DFT results

Experiment gives AuCl3 (P21/c) a volume of 26.81 Å³/atom (diffraction).
Q: What does PET-MAD-S 1.6+D3(BJ) (machine-learned potential) give for AuCl3 [P21/c]?
A: The atomic volume is 25.6 A^3/atom.